Calculated properties

monoclinic Se2S in C2, at 300 K | r²SCAN+rVV10 | frequency at 50% cumulative lattice thermal conductivity for 100 nm grains: 45 cm^-1 | frequency at 90% cumulative lattice thermal conductivity for 100 nm grains: 104 cm^-1
monoclinic Ba2CaGa2P4 in C2/m | r²SCAN and r²SCAN+rVV10 | frequency of the highest polar LO mode: 379 cm^-1
orthorhombic PbB4O7 in Pmn21 | r2SCAN | centre wavenumber of the strongest Raman band: 104 cm^-1 | percent area of the most intense Raman band: 33 | scattering efficiency of the strongest Raman line: 33 ×10⁻⁹ per cm per sr | Raman efficiency summed over all modes: 100 ×10⁻⁹ per cm per sr | directionally averaged high-frequency permittivity: 3.70
rhombohedral CaSb2Te4 in R-3m | r²SCAN with spin–orbit coupling (remark: The undoped crystal's own electrons and holes change the coefficient by 10 μV/K or more up to 10¹⁸ per cm³ at 600 K and up to 10¹⁹ at 900 K, and the second set's often at heavier doping and lower temperature too. Those values, of which some even have their sign reversed, hang on the gap, and on giving electrons and holes the same relaxation time. r2SCAN usually makes a gap too narrow. HSE06 gives these bands a gap of 0.53 eV) | intrinsic carrier conc. (T = 300 K): 3.2e+15 cm^-3 | intrinsic carrier conc. (T = 600 K): 4.6e+17 cm^-3 | intrinsic carrier conc. (T = 900 K): 3.9e+18 cm^-3
triclinic CoNb2S6 in P-1, at 300 K | r²SCAN+rVV10 | intragranular κ_lat along the a axis (grain size 100 nm): 1.8 W/(m·K) | lattice thermal conductivity κ_L of an individual 100 nm crystallite along the b axis: 13 W/(m·K) | κ_L along c in a single 100 nm grain: 5.7 W/(m·K)
tetragonal GeS2 in P42/nmc, at 300 K | r²SCAN+rVV10 | cubic anharmonic force as a percentage of the harmonic force at classical thermal displacements: 16 | Γ_4ph as a percentage of Γ_total for heat-carrying phonons: 9 | percentage of lattice thermal conductivity from wave-like tunnelling: 1
thortveitite-type In2Si2O7 | r2SCAN (remark: without LO-TO splitting) | highest phonon wavenumber at q = 0 (without LO–TO splitting): 1153 cm^-1; vs experimental value: highest zone-centre phonon = 1175 cm⁻¹ (infrared spectroscopy)
tetragonal SmSF in P4/nmm, at 600 K | r2SCAN | phononic part of the thermal conductivity for heat flow along the crystallographic a axis: 2.8 W/(m·K) | phonon thermal conductivity along b: 2.8 W/(m·K) | κ_lat (c axis): 2.4 W/(m·K)